Pt₇Mn in R3̄m by LDA (remark: doubtful) -> density of states within about 0.4 eV of the Fermi level 1.085 states/eV per atom
SC16 GaAs in Pa-3, +2.4% biaxial strain in the (001) plane by r2SCANh -> energy relative to the unstrained cell 11.07 meV/atom, mean in-plane stress, positive in tension 3.435 GPa
Al₄MgY in F4̄3m by MS2 (remark: doubtful: it includes the strain energy of another functional's geometry) -> formation energy -0.26 eV/atom
MoCs₂Br₅I in I4mm, -0.75% (001) biaxial strain by r2SCAN -> density of states within about 0.2 eV of the Fermi level 0.648 states/eV per atom, spin polarisation near the Fermi level 100 %, largest spin moment on one atom 1.802 μB
Mn4NiC2As in P-6m2, +0.8% biaxial strain in the (11-20) plane by MACE-MPA-0 (machine-learned potential) -> volume 10.9 Å³/atom
Mg₂BaP₂O₈ in P3̄, -3% (0001) biaxial strain by TASK (remark: doubtful) -> hole mass (harmonic mean over directions) 4.946 m_e
MoLi₃O₃H₃ in R3 by r2SCAN (remark: doubtful) -> mean electron effective mass 4.13 m_e
Pb₃P₂Se₆ in P3̄ by LDA -> calculated band gap 0.72 eV
Re₃TaTi in Fmm2, under 20 GPa pressure by PET-OMat-S (machine-learned potential) -> volume 14.7 Å³/atom
AlFe₂B₂ MAB phase, parallel spins by LDA -> density of states within about 0.4 eV of the Fermi level 0.595 states/eV per atom, spin polarisation near the Fermi level -7.23 %, largest spin moment on one atom 1.044 μB; vs expt.: AlFe2B2 (Cmmm): ordered moment 1.19 μB (powder, for Fe, 2 K, saturation magnetization per Fe atom)
Al₅NiFe₄ in P4/mmm by WC -> density of states within about 0.2 eV of the Fermi level 0.897 states/eV per atom, spin polarisation near the Fermi level -60.44 %, largest spin moment on one atom 0.724 μB
In₂K₂IBr₅ in P1 by PBEsol -> formation energy -1.24 eV/atom
CoOs₃V₄ in P4/mmm by SevenNet-0 (machine-learned potential) -> volume 13.4 Å³/atom
AlGa₄As₃Sb₂ in Imm2, +1.5% (100) biaxial strain by HSE06 -> volume 25.7 Å³/atom
ZrNi2Ge3 in I4/mmm by optB88-vdW -> density of states within about 0.4 eV of the Fermi level 0.419 states/eV per atom
Bi₂O₂Se in I4/mmm, ε_[100] = +0.75%, uniaxial by PET-MAD-S 1.6 (machine-learned potential) -> energy relative to the unstrained cell 0.408 meV/atom, uniaxial stress, positive in tension 0.932 GPa
In₄Nb₂Ca in I4/mmm by HSE06 -> formation energy -0.20 eV/atom
InNb₃ in Pm3̄n by WC -> density of states within about 0.2 eV of the Fermi level 1.613 states/eV per atom
Mo₂HfO₈ in P3̄m1 by rev-vdW-DF2 -> volume 16.1 Å³/atom
H₈Fe₃P₂O₁₂ in P2₁/c by HSE06 -> largest spin moment on one atom 3.607 μB; vs expt.: ordered moment 4.6 μB (for Fe, neutron diffraction)
AuV₈ in I4/mmm, uniaxial strain ∥ [001]: +2%, transverse dimensions constant by PBEsol -> density of states within about 0.2 eV of the Fermi level 1.016 states/eV per atom, energy relative to the unstrained cell 4.556 meV/atom, uniaxial stress, positive in tension 5.601 GPa
Ir8Ge in I4/mmm, on the lattice of Ni8Ge by PBEsol -> density of states within about 0.2 eV of the Fermi level 0.785 states/eV per atom
LaAu4Ga3 in P4/mmm by r2SCAN -> bulk modulus 99 GPa
Cu₂Co₃Ba in P6/mmm by r2SCAN -> density 7.633 g/cm³, mean distance to the nearest neighbour 2.634 Å, lattice constant a 5.129 Å, lattice constant c 4.212 Å, mean distance from the Co site to its 8 nearest neighbours 2.570 Å